Simulation summary

crystal, symmetry, theory, mean atomic volume [Å³ per atom], experiment
trigonal Mg2ZnCd3SSe5, P3m1, PET-OMAD-S (machine-learned potential), 25.9, -
PdCoO2 delafossite, -, SevenNet-0 (machine-learned potential), 11.9, -
tetragonal CuTlSe2, I-42d, WC, 26.0, volume = 24.81 Å³/atom (diffraction)
monoclinic In3GaSe3S, Cm, rev-vdW-DF2, 27.8, -
orthorhombic ordered Sn0.5Si0.5O2, Pmn21, rigid-ion Morse (force field), 10.1, -
CsSnI2Br perovskite, P4/mmm, rSCAN, 45.8, -
HfTiO4, Pmmm, SevenNet-l3i5 (machine-learned potential), 11.8, -
CdMgGa4O8, F-43m, LDA, 10.7, -
Ag3Br2I, I4/mmm, GGA-PBEsol, 24.2, -
monoclinic Ni3Sn2Sb2, C2/m, PET-OMat-S (machine-learned potential), 18.4, -
4H-tin disulfide, P63mc, PET-MAD-S 1.6+D3(BJ) (machine-learned potential), 23.0, -
GeSi3, Cm, GGA-PBEsol, 21.4, -
orthorhombic In2GaAlSb3As, Amm2, PBE+D3(BJ), 30.6, -
layered α-lithium aluminate, -, PET-OMat-S (machine-learned potential), 8.3, "LiAlO2 (P41212): volume = 10.43 Å³/atom (345 K, diffraction)"
ScB2AlN4, P3m1, MACE-MPA-0 (machine-learned potential), 9.1, -
orthorhombic CsK3Pd2Cl8, Fmmm, PET-OMAD-S (machine-learned potential), 30.5, -
monoclinic TaNbO5, C2/m, r²SCAN, 13.8, -
monoclinic InGaAl2O6, Cm, GGA-PBEsol, 10.9, -
rhombohedral Cs4BiNbCl12, R-3m, GGA-PBE, 37.3, -
monoclinic ordered PdGe0.25Si0.75, Pm, PET-MAD-S 1.6 (machine-learned potential), 15.1, -
trigonal InGa2Al3P6, P31m, LDA, 20.6, -
tetragonal SiGe2C, P-4m2, GFN1-xTB (tight binding), 18.0, -
monoclinic GaAlO3, Cm, GGA-PBE, 10.3, -
cubic Ga4P3N, P-43m, PET-OMAD-S (machine-learned potential), 17.6, -
monoclinic MgIn2As, Cm, GGA-PBEsol, 24.0, -
ScCoRh, Imma, PET-OMat-S (machine-learned potential), 15.1, -
orthorhombic In6AlBN2P6, Imm2, GGA-PBE, 20.9, -
cubic cesium platinum iodide (Cs2PtI6), Fm-3m, GGA-PBEsol, 39.9, volume = 40.73 Å³/atom (diffraction)
GeSiO4, P321, SevenNet-l3i5 (machine-learned potential), 17.2, -
h-MgO, P63/mmc, GGA-PBE, 11.4, "MgO (Fm-3m): volume = 9.28 Å³/atom (77 K, diffraction)"
Ge2Sb2Se2S3, Cm, SevenNet-0 (machine-learned potential), 26.6, -
rhombohedral Mg2SnSiO6, R3, GGA-PBEsol, 10.0, -